Simulation summary

r2SCAN run on ordered Cu2ZrSe1.5S1.5 in Cm, -4.5% (001) biaxial strain, out-of-plane dimension fixed (remark: without LO-TO splitting) finished: top zone-centre optical mode = 366 cm^-1
SevenNet-l3i5 (machine-learned potential) run on CsIrSe2 in P-3m1 finished: bulk modulus = 54 GPa
vdW-DF-cx run on HfZrSnSe6 in R3 finished: heat of formation = -1.02 eV atom⁻¹
PBEsol run on In3Ga5As8 in P3m1 finished: heat of formation = -0.23 eV atom⁻¹
r2SCAN run on Sc4Au3In in R-3m finished: heat of formation = -0.79 eV atom⁻¹
MACE-MPA-0 (machine-learned potential) run on Rh2PdZn3 in P4/mmm finished: atomic volume = 14.0 Å3/atom
PBEsol+D3(BJ) run on ZnGaAlO4 in I-4 finished: computed E_gap = 2.62 eV
PBEsol run on Tl3TaS4 in I-43m finished: lowest optical phonon frequency at Γ (imaginary shown as negative) = 29.55 cm^-1
HSE06 run on spinel CdIn2O4 in Fd-3m finished: computed E_gap = 2.54 eV
rVV10 run on GePTe3 in R-3 finished: a-axis length = 7.086 Å, density ρ = 5.230 g/cm³, avg. NN distance r_NN = 2.622 Å, smallest first-neighbour distance of tellurium = 2.665 Å
HSE06 run on Li2RaGeSe4 in I-42m, -1.6% (001) biaxial strain finished: lowest optical phonon frequency at Γ (imaginary shown as negative) = 54.41 cm^-1
r2SCAN run on VNi in P4/mmm finished: heat of formation = -0.18 eV atom⁻¹
r2SCAN run on ordered Hf0.5Ti1.5SiC3 in P3m1 (remark: without LO-TO splitting) finished: top zone-centre optical mode = 812 cm^-1
PBEsol on HSE06 bands + SOC run on Al2GaP3 in P3m1 finished: 300 K electron mobility averaged over x, y and z = 436.2 cm²/Vs, basal-plane electron mobility at 300 K = 433.4 cm²/Vs, mobility of electrons parallel to the c axis at T = 300 K = 441.9 cm²/Vs, direction-averaged hole drift mobility at 300 K = 132.9 cm²/Vs, basal-plane hole mobility at 300 K = 158.1 cm²/Vs, hole drift mobility μ_p (∥ c, T = 300 K) = 82.51 cm²/Vs
PBEsol run on Sr2P2O7 in C2/m, sheared by +3.38% between the [001] and [010] axes finished: lowest optical phonon frequency at Γ (imaginary shown as negative) = 48.74 cm^-1, mean electronic dielectric constant ε_∞ = 2.735, long-wavelength index of refraction (isotropic average) = 1.654
PBEsol run on ordered Mg0.5Cd0.25Zn0.25O in P-4m2, +1% strain along [001], no Poisson relaxation (remark: without LO-TO splitting) finished: top zone-centre optical mode = 602 cm^-1
WC run on A15 V3Au in Pm-3n finished: electronic DOS in a window of about ±0.2 eV centered on the Fermi energy = 1.787 states/eV per atom
PBEsol run on AlB4N5 in Imm2 finished: speed of sound (shear waves, polycrystal) = 8.754 km s⁻¹, Debye temperature from elastic constants = 1524 K
M05-2X run on MgTe in P4/nmm finished: computed minimum vertical band gap = 4.783 eV [lab value: MgTe (F-43m): band gap = 3.5 eV (quoted in the Experimental column of Table 1)]
PBEsol run on ordered TaSi1.5Ge0.5C2 in I-4m2, -4.5% (110) biaxial strain finished: electronic DOS in a window of about ±0.2 eV centered on the Fermi energy = 0.537 states/eV per atom, mean in-plane stress (negative in compression) = -10.49 GPa
PBEsol run on Ti2HfNbC4 in P4mm (remark: without LO-TO splitting) finished: top zone-centre optical mode = 688 cm^-1
r2SCAN run on Ga2SSe2 in Cc finished: a-axis length = 11.61 Å, b = 6.630 Å, c = 7.375 Å, density ρ = 4.490 g/cm³, angle between the a and c axes of the conventional cell = 120.9 °
PBEsol+SOC run on TaMo in Fd-3m finished: electronic DOS in a window of about ±0.2 eV centered on the Fermi energy = 0.675 states/eV per atom, Fermi velocity averaged over the Fermi surface = 6.937 10⁵ m/s
DD-RSH-CAM run on N2SeS2O2 in C2/c, under 1 GPa pressure finished: computed E_gap = 3.11 eV
r2SCAN+D3(BJ) run on CuAgAl2C2O2Cl8 in P1, +0.75% uniaxial strain along [010] finished: distance from oxygen to the furthest atom in its first coordination sphere = 1.131 Å, mean transverse strain ε_trans = -0.185 %
HSE06 run on Ti4Ru3Ag in Pmmm, in the unit cell of Ti4Ru3Cu finished: computed E_gap = 0.00 eV
rVV10 run on TlSnGaF6 in P3 finished: atomic volume = 16.3 Å3/atom
PBEsol run on GaAl4P5 in I-4 finished: long-wavelength index of refraction (isotropic average) = 2.956
HSE06 run on ordered In0.25Al0.75As0.5Sb0.5 in R3m finished: atomic volume = 27.5 Å3/atom
r2SCAN+D3(BJ)+SOC run on ordered In0.5Ga0.5S0.75Se0.25 in R3m, -1% (0001) biaxial strain finished: atomic volume = 24.4 Å3/atom
PBEsol run on ordered Cd0.2Zn0.8Se0.6Te0.4 in R3m finished: heat of formation = -0.50 eV atom⁻¹
HSE06 run on ordered MgZr0.5Ti0.5 in P4mm finished: computed E_gap = 0.00 eV